Calculated properties

- Zr3Ti4N7 in C2/m, -1.6% uniaxial strain along [001]: PBEsol atomic volume 10.3 Å3/atom
- divanadium hydride (V2H) in I41/amd, No. 141, (100) plane strained biaxially by +2%: PET-MAD-S 1.6 (machine-learned potential) atomic volume 9.8 Å3/atom
- AlB2-type titanium diboride in P6/mmm, No. 191: BLYP atomic volume 8.8 Å3/atom; vs lab value: volume 8.55 Å³/atom (diffraction)
- ordered Sn0.125Si0.875 in R3m, No. 160: PET-OMat-S (machine-learned potential) atomic volume 22.1 Å3/atom